{"formula": "orthorhombic Pd2InSn", "sg": "Pmmm", "xc": "TPSS", "remark": "doubtful: it includes the strain energy of another functional's geometry", "ΔHf [eV atom⁻¹]": -0.35}
{"formula": "trigonal SrZrP2O8", "sg": "P-3m1", "xc": "BEEF-vdW", "ΔHf [eV atom⁻¹]": -2.87}
{"formula": "tetragonal Li8Sn", "sg": "I4/mmm", "xc": "HSE06", "remark": "doubtful: it includes the strain energy of another functional's geometry", "ΔHf [eV atom⁻¹]": -0.18}
{"formula": "tetragonal Cs2GeClBr5", "sg": "I4mm", "xc": "PBEsol", "ΔHf [eV atom⁻¹]": -1.33}
{"formula": "monoclinic YSeF", "sg": "C2/m", "xc": "r2SCAN", "remark": "doubtful: it includes the strain energy of another functional's geometry", "ΔHf [eV atom⁻¹]": -3.16}
{"formula": "Cs3H2F", "sg": "Immm", "xc": "PET-MAD-S 1.6 (machine-learned potential)", "ΔHf [eV atom⁻¹]": -1.11}
{"formula": "tetragonal Sn2CdS3", "sg": "I4/mmm", "xc": "LDA", "ΔHf [eV atom⁻¹]": -0.54}
{"formula": "tetragonal SrPd2Si2", "sg": "P4/nmm", "xc": "MACE-MPA-0 (machine-learned potential)", "ΔHf [eV atom⁻¹]": -0.72}
{"formula": "ZrTe2", "sg": "P63/mmc", "xc": "MACE-MPA-0 (machine-learned potential)", "remark": "doubtful: it includes the strain energy of another functional's geometry", "ΔHf [eV atom⁻¹]": -0.83, "lab value": "ZrTe2 (P-3m1): formation enthalpy -294.1 kJ/mol, or -1.016 eV/atom (powder, 298.15 K, fluorine combustion calorimetry)"}
{"formula": "monoclinic Sc3InGa2Al4N10", "sg": "C2", "xc": "HSE06", "ΔHf [eV atom⁻¹]": -1.20}
{"formula": "Li2SrPH", "sg": "Cmcm", "xc": "SevenNet-0 (machine-learned potential)", "ΔHf [eV atom⁻¹]": -0.74}
{"formula": "tetragonal LiNbPt2", "sg": "P4/mmm", "xc": "SCAN+rVV10", "ΔHf [eV atom⁻¹]": -0.80}
{"formula": "monoclinic Hg2Cu2S3Te", "sg": "Cm", "xc": "vdW-DF3-opt1", "remark": "doubtful: it includes the strain energy of another functional's geometry", "ΔHf [eV atom⁻¹]": -0.16}
{"formula": "monoclinic AlScGe2O7", "sg": "C2", "xc": "revTPSS", "remark": "doubtful: it includes the strain energy of another functional's geometry", "ΔHf [eV atom⁻¹]": -2.42}
{"formula": "trigonal SrCu2S2", "sg": "P-3m1", "xc": "LDA", "remark": "doubtful: it includes the strain energy of another functional's geometry", "ΔHf [eV atom⁻¹]": -1.04}
{"formula": "orthorhombic NbW2MoS8", "sg": "Pmm2", "xc": "r2SCAN+D3(BJ)", "ΔHf [eV atom⁻¹]": -1.06}
{"formula": "monoclinic Cu2CdIn2Se5", "sg": "Cm", "xc": "SG4", "ΔHf [eV atom⁻¹]": -0.40}
{"formula": "triclinic CuSiF6", "sg": "P-1", "xc": "r2SCAN", "ΔHf [eV atom⁻¹]": -2.79}
{"formula": "rhombohedral ordered Hf0.5Zr0.5N", "sg": "R-3m", "xc": "PET-MAD-S 1.6 (machine-learned potential)", "ΔHf [eV atom⁻¹]": -1.95}
{"formula": "orthorhombic Nb2W2CN2", "sg": "Imm2", "xc": "r2SCAN", "ΔHf [eV atom⁻¹]": -0.51}
{"formula": "Nb3WC2N2", "sg": "P3m1", "xc": "r2SCAN", "ΔHf [eV atom⁻¹]": -0.79}
{"formula": "orthorhombic NbPt6Zn", "sg": "Amm2", "xc": "PET-OMat-S (machine-learned potential)", "ΔHf [eV atom⁻¹]": -0.55}
{"formula": "ThSi2-type BaGe2", "xc": "rMS-RPBEl", "ΔHf [eV atom⁻¹]": -0.52}
{"formula": "tetragonal TaCu2", "sg": "I4/mmm", "xc": "optB88-vdW", "ΔHf [eV atom⁻¹]": 0.10}